First-principles data

* Ti$_2$PtN [R-3m], on the lattice of Ti2RhN: PBEsol density of states within about 0.2 eV of the Fermi energy 0.551 states/eV per atom, average Fermi velocity 3.507 10⁵ m/s, direction-averaged Drude plasma frequency 4.272 eV, in-plane Drude plasma frequency 4.996 eV, ⟨ρλ⟩ (orientational average) 11.56 10⁻¹⁶ Ω m², basal-plane ρλ 8.520 10⁻¹⁶ Ω m²
* CaC2-type yttrium dicarbide, -1% biaxial strain in the (001) plane: r2SCAN average volume per atom 14 Å³/atom [measured: unstrained YC2 (I4/mmm): volume = 13.95 Å³/atom (diffraction)]
* ZrTiN$_2$ [P-3m1]: r2SCAN-L density of states within about 0.2 eV of the Fermi energy 0.364 states/eV per atom
* Sc2GaAl2N5 [R-3m]: PET-MAD-S 1.6 (machine-learned potential) average volume per atom 10 Å³/atom
* Cu$_2$PbS$_2$Se [Imm2]: r2SCAN average volume per atom 22 Å³/atom
* KNaMg2As2 [P4mm]: PBEsol bulk elastic modulus 31 GPa
* Cu$_2$CdPbS$_2$Se$_2$ [Fmm2]: PBEsol lowest q = 0 optical phonon frequency ν$_{opt}$ (minus sign if imaginary) 52.25 cm^-1, average lattice thermal conductivity at room temperature 4.907 W m⁻¹ K⁻¹, κ$_l$,avg (300 K, no isotope scattering) 4.954 W m⁻¹ K⁻¹
* Ru$_2$CoAl$_4$ [R-3m]: HSE06 average volume per atom 14 Å³/atom
* dimagnesium silicate [Imma]: PBEsol lowest q = 0 optical phonon frequency ν$_{opt}$ (minus sign if imaginary) 231.1 cm^-1, one-third of the trace of the high-frequency dielectric tensor 3.142, static refractive index n(0) averaged over directions 1.773 [measured: Mg2SiO4 (forsterite): refractive index = 1.65 (approximate mean index)]
* NiPtPd8Bi2 [C2/m], at 6 GPa: r2SCAN+SOC computed E$_{gap}$ 0.0 eV
* zinc monoselenide [R3m], -2% biaxial strain in the (0001) plane: LC-ωPBE computed lowest direct bandgap 7.251 eV, E(ε) − E(0) 8.701 meV atom⁻¹, average in-plane stress (tensile positive) -3.239 GPa [measured: unstrained ZnSe (zincblende, F-43m): band gap = 2.67 eV]
* Y$_4$CNS$_2$ [P2/m]: BEEF-vdW density of states within about 0.2 eV of the Fermi energy 0.233 states/eV per atom
* Ca$_4$Mg$_2$Sb$_3$As [Cm]: PBEsol (remark: without LO-TO splitting) highest optical phonon frequency at Γ 275 cm^-1
* Ta$_3$Cu$_2$Al$_3$ [P3m1]: PET-OMat-S (machine-learned potential) bulk elastic modulus 120 GPa
* potassium sulfhydrate [P2$_1$/m], +1.2% biaxial strain in the (001) plane: PET-OMAD-S (machine-learned potential) average volume per atom 23 Å³/atom
* NdHI2 [P63/mmc], +2.25% shear strain between [11-20] and [0001]: rVV10 (remark: doubtful) distance from iodine to the closest atom in its first coordination shell 3.234 Å, maximum first-shell I–neighbour separation r$_{max}$ 3.244 Å
* Sc4InAl [P-6m2], +3% shear strain between [0001] and [1-100]: r2SCAN density of states within about 0.2 eV of the Fermi energy 1.259 states/eV per atom, E(ε) − E(0) 3.085 meV atom⁻¹, stress in shear 1.489 GPa
* WRhAl [P3$_1$12]: SevenNet-l3i5 (machine-learned potential) lowest q = 0 optical phonon frequency ν$_{opt}$ (minus sign if imaginary) 68.51 cm^-1
* InAl$_4$PAs$_4$ [R3m], +0.75% uniaxial strain along [0001]: r2SCAN lowest q = 0 optical phonon frequency ν$_{opt}$ (minus sign if imaginary) 43.85 cm^-1, one-third of the trace of the high-frequency dielectric tensor 8.624, static refractive index n(0) averaged over directions 2.937
* Zr$_2$LiAu [P4/mmm]: PBEsol+SOC density of states within about 0.2 eV of the Fermi energy 0.941 states/eV per atom, average Fermi velocity 4.024 10⁵ m/s
* In$_4$N$_3$Sb [P3m1]: r2SCAN ρ 6.417 g/cm³, mean nearest-neighbour (NN) spacing 2.244 Å, lattice parameter a 3.475 Å, length of lattice vector c 15.42 Å, ⟨d$_{NN}$⟩ (Sb site, 4-fold coordination) 3.326 Å
* Si [C2/m], +3% biaxial strain in the (001) plane: PBEsol average volume per atom 22 Å³/atom [measured: unstrained Si (Fd-3m): volume = 20.02 Å³/atom (298 K, diffraction)]
* MgZn$_3$SSe$_3$ [P3m1]: HSE06 computed E$_{gap}$ 2.7 eV
* Cs$_3$NbSe$_3$Te [R3m]: HSE06 hole effective mass m$_h$* harmonically averaged over directions 2.138 m0
* LaNi$_3$Rh$_2$ [Cmmm]: r2SCAN density of states within about 0.2 eV of the Fermi energy 0.981 states/eV per atom, direction-averaged Drude plasma frequency 4.292 eV, ⟨ρλ⟩ (orientational average) 9.396 10⁻¹⁶ Ω m²
* BeHgGeS$_4$ [I-4]: PBEsol formation energy from the elements -0.5 eV/atom
* In$_2$Al$_3$GaP$_6$ [P1]: LDA (remark: doubtful: it includes the strain energy of another functional's geometry) excess enthalpy over a mechanical mixture of Cc InAl$_2$P$_3$ and Cc InGa$_2$P$_3$ 0.928 meV atom⁻¹
* Hg$_2$Zn$_4$S$_3$Se$_3$ [P3m1], +1% uniaxial strain along [0001]: r2SCAN average volume per atom 23 Å³/atom
* Si7C [Amm2], on the lattice of Ge7C: LDA density of states within about 0.2 eV of the Fermi energy 0.072 states/eV per atom
* Sr2AuP [Fm-3m]: SOGGA11 hole effective mass m$_h$* harmonically averaged over directions 0.173 m0, G$_{VRH}$ 24.69 GPa, modulus of elasticity (Hill average) 60.72 GPa, C11 90.37 GPa, C12 10.94 GPa
* AgCo4Sn [F-43m]: PBEsol bulk elastic modulus 166 GPa
* Sr2TaNO3 [Cmcm]: r2SCAN maximum first-shell Sr–neighbour separation r$_{max}$ 2.866 Å